Simulation summary

ZrTiSiGe (No. 6), at p = 3 GPa
functional: r²SCAN+rVV10
D(E) averaged from about 0.2 eV below to about 0.2 eV above E_F: 0.239 states/eV per atom

Ta3Ru2Al3 (No. 25)
functional: GGA-PBEsol
D(E) averaged from about 0.2 eV below to about 0.2 eV above E_F: 0.559 states/eV per atom

hcp Au (No. 194)
functional: EAM (force field)
bulk modulus B: 169 GPa
lab value: Au (Fm-3m): bulk modulus 172 GPa (298 K, adiabatic, polycrystalline average)

HfCrC2 (R-3m)
functional: GGA-PBE
V/N: 10.6 A^3/atom

SnTiMoTe6 (Cm), +1% biaxial strain in the (001) plane
functional: rev-vdW-DF2
lattice constant a: 14.85 Å
b-axis length: 3.769 Å
lattice parameter c: 9.208 Å
D_calc: 6.810 g cm⁻³
avg. NN distance r_NN: 2.782 Å
shortest Sn–neighbor distance in the first coordination shell: 2.959 Å

LaCuO3 (R-3c)
functional: LDA
V/N: 11.1 A^3/atom
lab value: volume 11.54 Å³/atom (diffraction)

TiSSe (No. 156)
functional: PBE+D3(BJ)
E_f: -1.27 eV per atom

PtPdSi2 (No. 11), -1% biaxial strain parallel to (010)
functional: PET-OMat-S (machine-learned potential)
remark: without LO-TO splitting
highest phonon wavenumber at q = 0 (without LO–TO splitting): 392 1/cm